crystal; symmetry; case; theory; remark; result; measured
AlAsGaSb; P3m1; -; DFT (r2SCAN); -; volume 26 Å³/atom; -
(100)-oriented B8CrMn surface; C2/m; 8.1-Å-thick slab; DFT-PBEsol; -; density of states within about 0.2 eV of the Fermi level 0.270 states/eV per atom; -
BCuS2; I-42d; -; DFT-PBE; -; "lattice constant a 5.031 Å; lattice constant c 9.077 Å; density 4.003 g/cm³; mean distance to the nearest neighbour 2.039 Å; shortest distance between two atoms 1.956 Å"; a = 5.044, c = 8.947 Å (powder X-ray diffraction)
C40 NbSi2; P6422; (0001) surface, 8.8 Å film; DFT (r2SCAN); doubtful: it includes the strain energy of another functional's geometry; surface energy 2.4 J/m2; -
stannite CoCu2S4Sn; -; Sn(i)^{0}, 32-atom supercell, elemental reference states; DFT-PBEsol; -; formation energy 1.8 eV; -
(110)-oriented AlSb surface; -; 8.8-Å-thick slab; HSE06@PBE; -; ionization energy 5.2 eV; ionisation energy 5.22 eV ((110) face)
bridgmanite (MgO3Si); Pnma; (001) slab, 7.1-Å-thick slab; DFT-PBEsol; -; electron affinity 3.2 eV; -
KLiMnO2; C2/m; Fe(Mn), 1 in every 6 substituted; AM05; doubtful: the moment doesn't fit the electron count, so bands are partly filled on this k-mesh; "computed widest gap near the Fermi level 0.222 eV; computed gap between filled and empty levels 0.000 eV"; -
(11-20)-oriented SSeZn2 surface; R3m; 7.8-Å-thick slab; DFT-PBEsol; -; "mean distance to the nearest neighbour 2.304 Å; distance between the film's outermost nuclei 6.428 Å; shortest distance between two atoms 2.254 Å"; -
AlGaInP3; P3m1; Sn(Ga), 1 in every 4 substituted; DFT-PBE; -; "lattice constant a 4.037 Å; lattice constant c 9.858 Å; mean distance from the doped site to its 4 nearest neighbours 2.575 Å; change in volume per atom 2.435 %"; -
(001)-oriented AsIn surface; Pa-3; 11.3-Å-thick slab; DFT-PBEsol; doubtful: it includes the strain energy of another functional's geometry; surface energy 0.4 J/m2; AsIn (F-43m): surface energy 0.43 J/m² (single crystal, (110) face, indentation)
(010)-oriented CdIn surface; Cmmm; 4.7-Å-thick slab; DFT-PBEsol; doubtful; density of states at the Fermi level 0.678 states/eV per atom; -
hexagonal close-packed Al; -; V(Al)^{0}, 72-atom supercell, elemental reference states; CHGNet 0.3.0 (machine-learned potential); -; formation energy 0.2 eV; Al (Fm-3m): vacancy formation energy 15.2 kcal/mol
(100)-oriented CuLaOSb surface; P4/nmm; 8.2-Å-thick slab; DFT-PBE; -; density of states within about 0.2 eV of the Fermi level 0.381 states/eV per atom; -
IrPtSi2; P21/m; (010) surface, 3.5 Å film; DFT-PBEsol; -; surface energy 1.7 J/m2; -
N3Ti2Zr; P2/m; -; DFT-PBE; -; volume 11 Å³/atom; -